Simulation summary

Within LAK, Mg₄Sb₂O (I4/mmm) is found to have a theoretical direct band gap of 1.160 eV.

In experiments on InN (P63mc), the band gap is 0.7 eV (photoluminescence). Within LDA, rock salt indium nitride (Fm3̄m) is found to have a theoretical direct band gap of 1.244 eV.

Experiment gives CaTiO3 (Pm-3m) a = 3.85 Å (cubic perovskite, pseudocubic). Experiment gives CaTiO3 (perovskite, Pnma) a density of 4 g/cm³ (approximate). Within PBE, cubic calcium titanate is found to have a volumetric mass density of 3.853 g/cc, an average nearest-neighbour interatomic distance of 2.103 Å, an a of 3.884 Å and an average distance from the Ca site to its 12 nearest neighbors of 2.746 Å.

Within rVV10, PbSeO3 (P21/m) (+0.8% biaxial strain in the (001) plane) is found to have an elastic strain energy of 0.713 meV per atom and a mean in-plane stress (negative in compression) of 0.894 GPa.

Within rSCAN, Zr₂InC MAX phase (P6₃/mmc) (-3% axial strain in the [0001] direction) is found to have a DOS within ~0.2 eV of EF of 0.285 states/eV per atom.

Within optB88-vdW, titanium arsenide (Fm3̄m) (under biaxial strain of -4.5% in the (001) plane) (remark: without LO-TO splitting) is found to have an ω_max(Γ) of 337 cm^-1.

Ga₄Se₃S (P6̄m2) was studied in PBEsol+D3, where its directional harmonic mean hole mass ⟨1/mh*⟩⁻¹ equals 0.240 m₀.

Within r2SCAN, SbVS₄ (P6̄m2) (in the ferromagnetic phase) is found to have a magnetic moment per atom of 0.2 μB per atom.

Within MACE-MPA-0+D3(BJ) (machine-learned potential), Hf₃Zr₂Se₁₀ (P3̄m1) is found to have a V/N of 24 Å³ per atom.

zirconium oxysulfide (I4̄m2) was studied in PBEsol (remark: doubtful: the gap is so narrow that the bands may be inverted), where its directional harmonic mean hole mass ⟨1/mh*⟩⁻¹ equals 0.790 m₀.

HZO (P4̄m2) (+2% axial strain in the [110] direction) was studied in PBEsol (remark: without LO-TO splitting), where its ω_max(Γ) equals 647 cm^-1.

AgZn2OH3 (P4/mmm) was studied in MACE-MPA-0 (machine-learned potential), where its isotropic shear modulus μ (Hill approximation) equals 17.77 GPa, its Young's modulus (Voigt–Reuss–Hill average) equals 49.46 GPa, its single-crystal elastic constant C11 equals 162.5 GPa, its single-crystal elastic constant C12 equals 92.74 GPa, its single-crystal elastic constant C13 equals 39.60 GPa and its single-crystal elastic constant C33 equals 81.81 GPa.

Sr₂CuCoO₆ (P4/mmm) (-2% axial strain in the [100] direction) was studied in SevenNet-0 (machine-learned potential), where its V/N equals 12 Å³ per atom.

YNiAl (P-62m) was studied in LAK, where its DOS within ~0.2 eV of EF equals 0.738 states/eV per atom.

As measured, NaAgO (I4/mmm) has a volume of 17.43 Å³/atom (diffraction). Within WC, NaAgO (I4/mmm) (initial symmetry I4/mmm) is found to have a V/N of 17 Å³ per atom.

Experimentally, unstrained SiO2 (C2221) has a volume of 15.08 Å³/atom (diffraction). orthorhombic tridymite (silica) (C222₁) (+2% axial strain in the [001] direction) was studied in PBE, where its V/N equals 16 Å³ per atom.

Within PBEsol, an ultrathin sheet of Hf₂SnS₃Se₃ is found to have an ionization potential (IP) of 6.0 eV.

Within PBEsol, chalcopyrite copper aluminum diselenide (under biaxial strain of +3% in the (001) plane, other dimensions fixed) is found to have a frequency of the lowest Γ-point optical mode (negative values denote imaginary frequencies) of 62.42 cm^-1.

Within PET-OMat-S (machine-learned potential), TlVCGe (R3m) is found to have a frequency of the lowest Γ-point optical mode (negative values denote imaginary frequencies) of 48.22 cm^-1.

Within LAK, FeCo₃S₈ (R3̄) is found to have a DOS within ~0.4 eV of EF of 0.308 states/eV per atom, a degree of spin polarisation around EF of 97.99 % and a highest spin moment of any atom of 1.098 μ_B.

In the lab, ZnS (R3m) shows a volume of 19.85 Å³/atom (15-layer polytype, diffraction). 15R-ZnS (R3m) was studied in MACE-MPA-0+D3(BJ) (machine-learned potential), where its V/N equals 20 Å³ per atom.

Zn3O4 (Fd-3m) was studied in PBE+U, where its DOS within ~0.4 eV of EF equals 0.839 states/eV per atom.

HfNbN₂ (P4/mmm) was studied in PBE, where its theoretical VBM–CBM gap equals 0.0 eV.

B4N3P (P-6m2) was studied in LDA, where its incompressibility equals 110 GPa.

Experimentally, Mo0.25W0.75S2 (alloy, P63/mmc) has an optical gap of 1.9 eV (1 layer, reflectance contrast at room temperature). Within HSE06@PBE, W₃MoS₈ (P6̄m2) (under biaxial strain of -2.25% in the (0001) plane, other dimensions fixed) is found to have a theoretical VBM–CBM gap of 1.3 eV.

Within PBE, GaAl₃O₆ (Cm) (under biaxial strain of -1% in the (100) plane) is found to have a directional harmonic mean hole mass ⟨1/mh*⟩⁻¹ of 3.785 m₀, an elastic strain energy of 1.841 meV per atom and a mean in-plane stress (negative in compression) of -2.937 GPa.

CaF2-type cobalt disilicide (-1.5% axial strain in the [110] direction) was studied in LDA, where its frequency of the lowest Γ-point optical mode (negative values denote imaginary frequencies) equals 339.4 cm^-1.

cubic spinel cadmium chromite (in the ferromagnetic phase) was studied in LDA, where its highest spin moment of any atom equals 2.603 μ_B.

Ga₂AlAs₂Sb (Imm2) (+1.5% axial strain in the [100] direction) was studied in revTPSS, where its theoretical direct band gap equals 0.532 eV.

Pb₂HfSnO₆ (Pmm2) was studied in PBE, where its theoretical VBM–CBM gap equals 2.2 eV.

Within PET-OMAD-S+D3(BJ) (machine-learned potential), potassium arsenide (P6₃/mmc) (in the unit cell of K₃P) is found to have a single-crystal elastic constant C44 of 6.69 GPa, a ν (Hill average) of 0.283, a longitudinal acoustic velocity (polycrystalline average) of 3.659 km/s, a transverse acoustic velocity vT in polycrystalline form of 2.011 km/s and a Debye characteristic temperature from elastic data of 211.3 K.

Within PBEsol, K₂AgI₃ (P3̄m1) is found to have a theoretical direct band gap of 2.417 eV.